Computed values

With SOGGA, we obtain for B2 AuMg (under biaxial strain of +1.5% in the (001) plane) (remark: without LO-TO splitting) a highest-frequency Γ mode without LO–TO splitting of 213 cm-1. With MACE-MPA-0 (machine-learned potential), we obtain for BaLaTi<sub>2</sub>O<sub>6</sub> in No. 123 (remark: without LO-TO splitting) a highest-frequency Γ mode without LO–TO splitting of 561 cm-1. With r2SCAN+D3(BJ), we obtain for Sc<sub>2</sub>In<sub>2</sub>Se<sub>5</sub>S in No. 8 (remark: without LO-TO splitting) a highest-frequency Γ mode without LO–TO splitting of 305 cm-1. With LDA, we obtain for TeF<sub>6</sub> in No. 229 (external pressure of 8 GPa) (remark: without LO-TO splitting) a highest-frequency Γ mode without LO–TO splitting of 762 cm-1. With MACE-MPA-0 (machine-learned potential), we obtain for Al<sub>2</sub>Cu<sub>2</sub>S<sub>2</sub>TeSe in No. 8 (remark: without LO-TO splitting) a highest-frequency Γ mode without LO–TO splitting of 361 cm-1. Calculations on ordered Ba<sub>0.5</sub>Ca<sub>1.5</sub>Zn in No. 99 with PET-OMat-S (machine-learned potential) (remark: without LO-TO splitting) yield a highest-frequency Γ mode without LO–TO splitting of 163 cm-1. With LDA, we obtain for LiAuC<sub>2</sub> in No. 187 (remark: without LO-TO splitting) a highest-frequency Γ mode without LO–TO splitting of 2052 cm-1. In experiments on it, the highest zone-centre phonon is 1998 cm⁻¹ (Raman). With GGA-PBEsol, we obtain for B5N2PAs2 in Cm (remark: without LO-TO splitting) a highest-frequency Γ mode without LO–TO splitting of 906 cm-1. With HSE, we obtain for MoCu2 in R-3m (remark: without LO-TO splitting) a highest-frequency Γ mode without LO–TO splitting of 209 cm-1. Calculations on Ti<sub>3</sub>Cu<sub>4</sub> in No. 139 with EAM (force field) (remark: doubtful: it relaxed to a cell whose proportions differ from the given one's by over 8%; without LO-TO splitting) yield a highest-frequency Γ mode without LO–TO splitting of 275 cm-1. With r²SCAN, we obtain for AlSbO<sub>4</sub> in No. 13 (remark: without LO-TO splitting) a highest-frequency Γ mode without LO–TO splitting of 807 cm-1. With PET-OMAD-S (machine-learned potential), we obtain for LaAgPt<sub>2</sub>Al<sub>2</sub> in No. 66 (remark: without LO-TO splitting) a highest-frequency Γ mode without LO–TO splitting of 369 cm-1. Calculations on TaNi<sub>2</sub>Cu in No. 47 with HSE (remark: without LO-TO splitting) yield a highest-frequency Γ mode without LO–TO splitting of 239 cm-1. With r²SCAN, we obtain for Tl<sub>3</sub>BO<sub>3</sub> in No. 176 (remark: without LO-TO splitting) a highest-frequency Γ mode without LO–TO splitting of 1211 cm-1. With MACE-MPA-0 (machine-learned potential), we obtain for LaMgZn2 in Amm2 (remark: doubtful: it relaxed to a cell whose proportions differ from the given one's by over 8%; without LO-TO splitting) a highest-frequency Γ mode without LO–TO splitting of 180 cm-1. With vdW-DF-C09, we obtain for AlTe in No. 225 (ε = +1.5% along [001], all other strain components zero) (remark: without LO-TO splitting) a highest-frequency Γ mode without LO–TO splitting of 151 cm-1. With PET-OMAD-S (machine-learned potential), we obtain for Mg2Y3Sc in P4/mmm (+3% uniaxial strain along [100], other dimensions held) (remark: without LO-TO splitting) a highest-frequency Γ mode without LO–TO splitting of 207 cm-1. Calculations on Ir2NiCuAl4 in Cmmm with HSE (remark: without LO-TO splitting) yield a highest-frequency Γ mode without LO–TO splitting of 416 cm-1. Calculations on Zn<sub>8</sub>S<sub>6</sub>TeSe in No. 6 with Stillinger-Weber (force field) (remark: without LO-TO splitting) yield a highest-frequency Γ mode without LO–TO splitting of 454 cm-1. With r2SCAN+D4, we obtain for SiO<sub>2</sub> in No. 9 (under biaxial strain of +1.6% in the (010) plane) (remark: without LO-TO splitting) a highest-frequency Γ mode without LO–TO splitting of 1252 cm-1. In experiments on unstrained SiO2 (rutile (stishovite), P42/mnm), the highest zone-centre phonon is 967 cm⁻¹ (Raman scattering). Calculations on Ti4AgSiN2 in #187 with PET-OMat-S (machine-learned potential) (remark: without LO-TO splitting) yield a highest-frequency Γ mode without LO–TO splitting of 584 cm-1. With r²SCAN, we obtain for ZnCd<sub>4</sub>SeTe<sub>4</sub> in No. 44 (remark: without LO-TO splitting) a highest-frequency Γ mode without LO–TO splitting of 183 cm-1. Calculations on KNa<sub>2</sub>ZnH<sub>5</sub> in No. 71 (under biaxial strain of -1% in the (001) plane) with GGA-PBEsol (remark: without LO-TO splitting) yield a highest-frequency Γ mode without LO–TO splitting of 1330 cm-1. With MACE-MPA-0 (machine-learned potential), we obtain for Sr<sub>6</sub>SnO<sub>8</sub> in No. 225 (remark: without LO-TO splitting) a highest-frequency Γ mode without LO–TO splitting of 457 cm-1. Calculations on Au<sub>2</sub>AgAl in No. 65 with PET-OMAD-S (machine-learned potential) (remark: without LO-TO splitting) yield a highest-frequency Γ mode without LO–TO splitting of 198 cm-1. Calculations on YPt2Cu in P4/mmm (on the lattice of YPt2Pd) with HSE (remark: without LO-TO splitting) yield a highest-frequency Γ mode without LO–TO splitting of 200 cm-1. With HSE, we obtain for ZrWCoSi2 in I-4m2 (+3% biaxial strain in the (110) plane, other dimensions held) (remark: without LO-TO splitting) a highest-frequency Γ mode without LO–TO splitting of 451 cm-1. With GGA-PBEsol, we obtain for Zn<sub>6</sub>SSe<sub>4</sub>Te in No. 156 (remark: without LO-TO splitting) a highest-frequency Γ mode without LO–TO splitting of 314 cm-1. With GGA-PBEsol, we obtain for CsLuS2O8 in P-3m1 (remark: without LO-TO splitting) a highest-frequency Γ mode without LO–TO splitting of 1262 cm-1. With r²SCAN, we obtain for NiAlGe in F-43m (+2.4% uniaxial strain along [110], other dimensions held) (remark: without LO-TO splitting) a highest-frequency Γ mode without LO–TO splitting of 285 cm-1. With r²SCAN, we obtain for ZrO2 in Pca21 (+2.4% shear strain between [001] and [010]) (remark: without LO-TO splitting) a highest-frequency Γ mode without LO–TO splitting of 724 cm-1. As measured, unstrained ZrO2 (monoclinic, P21/c) has a highest zone-centre phonon of 757 cm⁻¹ (highest Raman-active mode, Raman spectroscopy). With r²SCAN, we obtain for TaCo<sub>2</sub>Ni in No. 123 (remark: without LO-TO splitting) a highest-frequency Γ mode without LO–TO splitting of 277 cm-1.